Crystal; Space group; Case; Method; Volume [Å³ per atom]; experiment
LiCuInS3; Imm2; at 6 gigapascals; PET-OMAD-S (machine-learned potential); 16.8; -
ordered Ta0.5Nb0.5N; Imm2; -; PBEsol; 10.7; -
TaMoC2; P4/mmm; -; PET-OMat-S (machine-learned potential); 10.8; -
TiSn3S4Se4; Cm; -; r2SCAN; 24.7; -
NaPSeTe; P3m1; at 1.5 gigapascals; PBE; 30.7; -
hexagonal La2O2S; -; -1.2% [0001] uniaxial strain; MACE-MPA-0 (machine-learned potential); 19.8; unstrained La2O2S (P-3m1): volume = 19.70 Å³/atom (diffraction)
TaNbSe5; I4mm; -; PBE; 40.3; -
In3P2Sb; I-4m2; at 3 GPa; SevenNet-l3i5 (machine-learned potential); 28.1; -
HfGeZr2O8; I-42m; -; PBE; 11.1; -
HfTiZr2Se8; C222; -; PBE; 26.2; -
SnSi3C4; P-43m; -2.4% uniaxial strain along [111]; PBE+D3; 11.5; -
ordered WS1.75Se0.25; P3m1; (0001) plane strained biaxially by +1%; PET-MAD-S 1.6+D3(BJ) (machine-learned potential); 18.6; -
antifluorite Rb2Se; Fm-3m; at 4 gigapascals; r2SCAN; 36.5; Rb2Se (Fm-3m) at ambient pressure: volume = 42.97 Å³/atom (diffraction)
ZrNbCSi; R3m; -; MACE-MPA-0 (machine-learned potential); 15.3; -
In; I41/amd; -; PET-OMat-S (machine-learned potential); 28.6; In (I4/mmm): volume = 26.02 Å³/atom (diffraction)
413 MAX phase Ti4AlN3; -; +1.2% [11-20] uniaxial strain; PBE; 11.5; unstrained Ti4AlN3 (P63/mmc): volume = 11.33 Å³/atom (diffraction)
wolframite-type NiWO4; -; spins antiparallel between neighbouring (001) planes; r2SCAN; 10.6; NiWO4 (P2/c): volume = 10.65 Å³/atom (diffraction)
CoAgAl2; P4/mmm; (001) plane strained biaxially by -2%; PBEsol; 13.5; -
ordered Al0.5In0.5N; P3m1; -; PBE; 13.2; -
tetragonal BiOCl; -; -; PET-MAD-S 1.6+D3(BJ) (machine-learned potential); 18.5; volume = 18.52 Å³/atom (diffraction)
Ga3Al3As5Sb; P3m1; (10-10) plane strained biaxially by +1.5%; GFN1-xTB (tight binding); 24.0; -
Zn3Se2S; Imm2; -; PBE; 22.4; -
ordered Ga0.625Al0.375Se; P3m1; -; PBE+D3(BJ); 24.5; -
MgSnO2; P4mm; -; LDA; 16.5; -
VNbO4; Cmmm; -; PBEsol; 10.8; -
HfZr2N3; P21/m; -; PBE; 12.0; -
Pb2TiSnO6; Pmm2; -0.75% biaxial strain in the (001) plane; LDA; 12.7; -
TiMo; Pm-3m; -; EAM (force field); 16.4; -
Au3Cu3Sn2; P-6m2; (0001) plane strained biaxially by +2%; PBE; 17.9; -
K3BiNb2O9; P4mm; (001) plane strained biaxially by +1.2%; PET-OMAD-S (machine-learned potential); 13.7; -
MgGeN2; P3m1; -; PBEsol; 12.1; -
TiO2; Fd-3m; at 1.5 gigapascals; Buckingham (force field); 25.0; TiO2 (P42/mnm) at ambient pressure: volume = 10.38 Å³/atom (diffraction)